First-principles data

Q: What does PBEsol give for AlSbP₂Br₂ (P2/m, No. 10)?
A: The a is 4.702 Å, the cell length b is 3.877 Å, the c-axis length is 7.780 Å, the ρ_calc is 4.392 g/cm³, the average nearest-neighbor distance ⟨dNN⟩ is 2.463 Å and the conventional unit cell angle β is 99.00 degrees.

Q: What does PBEsol give for 4H-silicon carbide (P6₃mc, No. 186) (-1% axial strain in the [112̄0] direction)?
A: The a is 3.081 Å, the c-axis length is 10.10 Å, the ρ_calc is 3.227 g/cm³, the average nearest-neighbor distance ⟨dNN⟩ is 1.880 Å, the shortest Si nearest-neighbour distance is 1.879 Å and the maximum distance from Si to its first-shell neighbors is 1.897 Å.
As measured, unstrained SiC (4-layer polytype, P63mc) has a density of 3.21 g/cm³ (ceramic, sintered, mixed 4H/6H, powder with 0.6 wt% O). As measured, unstrained SiC (4H, P63mc) has a = 3.081, c = 10.085 Å.

Q: What does PBE give for La₂Co₃ (Cmce, No. 64) (biaxially strained by +2% in the (001) plane)?
A: The a is 4.864 Å, the cell length b is 10.52 Å, the c-axis length is 7.525 Å, the ρ_calc is 7.842 g/cm³, the average nearest-neighbor distance ⟨dNN⟩ is 2.611 Å and the shortest Co nearest-neighbour distance is 2.432 Å.
Experiment gives La2Co3 (Cmce) a = 4.853, b = 10.35, c = 7.801 Å (on the paper's own axes).

Q: What does PBE give for In₄GaSb₅ (Cm, No. 8)?
A: The a is 15.35 Å, the cell length b is 4.632 Å, the c-axis length is 11.35 Å, the ρ_calc is 5.380 g/cm³, the average nearest-neighbor distance ⟨dNN⟩ is 2.802 Å and the conventional unit cell angle β is 119.5 degrees.

Q: What does PBEsol give for Hf₃Ni₂Si₃ (Cmcm, No. 63)?
A: The a is 3.812 Å, the cell length b is 9.734 Å, the c-axis length is 12.81 Å, the ρ_calc is 10.30 g/cm³, the average nearest-neighbor distance ⟨dNN⟩ is 2.433 Å and the shortest Hf nearest-neighbour distance is 2.686 Å.
Measurements on it find a = 3.831, b = 9.862, c = 13.003 Å (diffraction, on the paper's own axes) and a density of 9.97 g/cm³ (orthorhombic, X-ray density, X-ray diffraction).

Task: estimate the PBEsol result for ReIrCu₂N₆ (R3̄, No. 148) (under 8 GPa).
Answer: a 5.047 Å, c-axis length 13.34 Å, ρ_calc 9.983 g/cm³, average nearest-neighbor distance ⟨dNN⟩ 1.928 Å, shortest Re nearest-neighbour distance 1.963 Å and maximum distance from Re to its first-shell neighbors 1.963 Å

Task: estimate the PBEsol result for IrSn₂ (Fm3̄m, No. 225) (under 4 GPa).
Answer: a 6.278 Å, ρ_calc 11.54 g/cm³, average nearest-neighbor distance ⟨dNN⟩ 2.718 Å, shortest Sn nearest-neighbour distance 2.718 Å, maximum distance from Sn to its first-shell neighbors 2.718 Å and volume change -2.802 %
As measured, IrSn2 (fluorite type, Fm-3m) at ambient pressure has a = 6.338 Å.

Task: estimate the PBEsol result for hafnium titanate (HfTiO₄) (C2/m, No. 12) (biaxially strained by -2.4% in the (001) plane).
Answer: a 10.49 Å, cell length b 3.785 Å, c-axis length 7.807 Å, ρ_calc 6.558 g/cm³, average nearest-neighbor distance ⟨dNN⟩ 1.953 Å and shortest Hf nearest-neighbour distance 1.980 Å
In the lab, unstrained HfTiO4 (Pbcn) shows a density of 7.21 g/cm³.

Task: estimate the PBE result for Co₂Pd₅Cu₂₁ (P4/mmm, No. 123).
Answer: a 3.714 Å and c-axis length 25.56 Å

Task: estimate the PBE result for Sr₂ZrTiO₆ (P4/mmm, No. 123) (under 5 GPa).
Answer: a 5.665 Å, c-axis length 4.037 Å, ρ_calc 5.258 g/cm³, average nearest-neighbor distance ⟨dNN⟩ 2.144 Å and average nearest-neighbor distance at the 12-coordinate Sr site 2.840 Å

Q: What does PBEsol give for K2Hg2AsSb (P-6m2)?
A: The a is 4.684 Å, the c-axis length is 10.06 Å, the ρ_calc is 5.876 g/cm³ and the average nearest-neighbor distance ⟨dNN⟩ is 3.007 Å.

Task: estimate the PBEsol result for Ge2Si5 (R3m).
Answer: a 3.886 Å, c-axis length 66.62 Å, ρ_calc 3.267 g/cm³ and average nearest-neighbor distance ⟨dNN⟩ 2.368 Å

Task: estimate the rev-vdW-DF2 result for InBNP (P3m1, No. 156).
Answer: a 2.925 Å, c-axis length 14.89 Å, ρ_calc 5.134 g/cm³ and average nearest-neighbor distance ⟨dNN⟩ 2.085 Å

Q: What does PBE+D3(BJ) give for sulfur (S) (P3₂21, No. 154) (remark: doubtful)?
A: The a is 4.281 Å.

Task: estimate the PBEsol result for TaTiC₂ (P4/mmm, No. 123) (under 5 GPa).
Answer: a 3.085 Å, c-axis length 4.338 Å, ρ_calc 10.17 g/cm³, average nearest-neighbor distance ⟨dNN⟩ 2.169 Å, shortest Ti nearest-neighbour distance 2.169 Å and maximum distance from Ti to its first-shell neighbors 2.181 Å

Task: estimate the PBEsol result for Na4SnO4 (P-1) (-3% uniaxial strain along [001]).
Answer: a 5.921 Å, cell length b 5.929 Å, c-axis length 8.582 Å, ρ_calc 3.424 g/cm³, average nearest-neighbor distance ⟨dNN⟩ 2.124 Å and shortest Na nearest-neighbour distance 2.272 Å

Q: What does PBEsol give for WMo₃N₄ (P6₃mc, No. 186) (under 5 GPa)?
A: The a is 5.644 Å, the c-axis length is 5.638 Å, the ρ_calc is 11.27 g/cm³ and the average nearest-neighbor distance ⟨dNN⟩ is 2.129 Å.

Q: What does r²SCAN give for SiGe (C2/c, No. 15) (under 0.5 GPa)?
A: The a is 7.830 Å, the cell length b is 7.829 Å, the c-axis length is 6.777 Å, the ρ_calc is 3.942 g/cm³, the average nearest-neighbor distance ⟨dNN⟩ is 2.374 Å and the shortest Si nearest-neighbour distance is 2.350 Å.

Q: What does r²SCAN give for TaNbO₄ (P2₁/c, No. 14) (-3% axial strain in the [100] direction)?
A: The a is 5.558 Å, the cell length b is 5.040 Å, the c-axis length is 5.675 Å, the ρ_calc is 8.013 g/cm³, the average nearest-neighbor distance ⟨dNN⟩ is 1.999 Å and the shortest O nearest-neighbour distance is 1.997 Å.

Task: estimate the PBEsol result for spinel cadmium gallate (Fd3̄m, No. 227).
Answer: a 8.637 Å, ρ_calc 6.513 g/cm³ and average nearest-neighbor distance ⟨dNN⟩ 2.034 Å
In experiments on it, a = 8.57 Å (spinel) and the density is 6.62 g/cm³ (spinel, X-ray density).

Task: estimate the PBEsol result for Ta3VO10 (Pm).
Answer: a 3.885 Å, cell length b 3.783 Å, c-axis length 12.69 Å, ρ_calc 6.712 g/cm³, average nearest-neighbor distance ⟨dNN⟩ 1.847 Å and conventional unit cell angle β 90.14 degrees

Q: What does PBE give for SrAu₂ (P6/mmm, No. 191) (biaxially strained by -0.5% in the (0001) plane)?
A: The a is 4.776 Å, the c-axis length is 3.961 Å, the ρ_calc is 10.22 g/cm³, the average nearest-neighbor distance ⟨dNN⟩ is 2.970 Å, the shortest Au nearest-neighbour distance is 2.757 Å and the maximum distance from Au to its first-shell neighbors is 2.757 Å.

Task: estimate the PBE result for SnSi₄C₅ (R3m, No. 160) (+0.8% axial strain in the [0001] direction).
Answer: a 3.190 Å, c-axis length 39.76 Å, ρ_calc 4.140 g/cm³, average nearest-neighbor distance ⟨dNN⟩ 1.920 Å, shortest Si nearest-neighbour distance 1.866 Å and maximum distance from Si to its first-shell neighbors 1.946 Å

Task: estimate the rev-vdW-DF2 result for SnGeSe₂ (Pmn2₁, No. 31) (biaxially strained by -0.8% in the (010) plane).
Answer: a 4.001 Å, cell length b 11.32 Å, c-axis length 4.417 Å, ρ_calc 5.799 g/cm³, average nearest-neighbor distance ⟨dNN⟩ 2.690 Å and shortest Ge nearest-neighbour distance 2.587 Å

Q: What does PBE give for HfTi₂TaN₄ (P3m1, No. 156)?
A: The a is 3.012 Å, the c-axis length is 21.32 Å, the ρ_calc is 10.13 g/cm³ and the average nearest-neighbor distance ⟨dNN⟩ is 2.176 Å.

Task: estimate the PBE result for IGZO (InGaZnO₄) (R3m, No. 160) (+0.75% axial strain in the [11̄00] direction).
Answer: a 3.377 Å, c-axis length 26.09 Å, ρ_calc 6.099 g/cm³, average nearest-neighbor distance ⟨dNN⟩ 2.012 Å, shortest Zn nearest-neighbour distance 2.002 Å and maximum distance from Zn to its first-shell neighbors 2.027 Å
Experiment gives InGaZnO4 (R-3m) a density of 6.1 g/cm³ (single crystal, epitaxial film, X-ray reflectivity).

Q: What does PBEsol give for Sr2NiMoO6 (Fm-3m)?
A: The a is 7.814 Å, the ρ_calc is 5.930 g/cm³, the average nearest-neighbor distance ⟨dNN⟩ is 2.089 Å, the shortest Ni nearest-neighbour distance is 1.996 Å and the maximum distance from Ni to its first-shell neighbors is 1.996 Å.

Q: What does PBE give for AlInO₃ (R3c, No. 161) (under 10 GPa)?
A: The a is 5.131 Å, the c-axis length is 13.13 Å, the ρ_calc is 6.319 g/cm³, the average nearest-neighbor distance ⟨dNN⟩ is 1.922 Å, the shortest O nearest-neighbour distance is 1.878 Å and the maximum distance from O to its first-shell neighbors is 2.306 Å.

Q: What does PBE give for Tb₈MnTl₃ (P6₃mc, No. 186)?
A: The a is 10.45 Å and the c-axis length is 7.107 Å.

Task: estimate the PBEsol result for NaAgO (F-43m).
Answer: a 5.592 Å, ρ_calc 5.577 g/cm³ and average nearest-neighbor distance ⟨dNN⟩ 2.422 Å

Task: estimate the PBE result for Ba₃FeHg₁₀ (Pmm2, No. 25).
Answer: a 7.529 Å, cell length b 17.37 Å and c-axis length 6.292 Å

Task: estimate the PBEsol result for Fe3CoNi8 (Pmmm) (-3.6% biaxial strain in the (001) plane).
Answer: a 3.349 Å, cell length b 3.387 Å, c-axis length 10.84 Å, ρ_calc 9.405 g/cm³, average nearest-neighbor distance ⟨dNN⟩ 2.381 Å and shortest Co nearest-neighbour distance 2.381 Å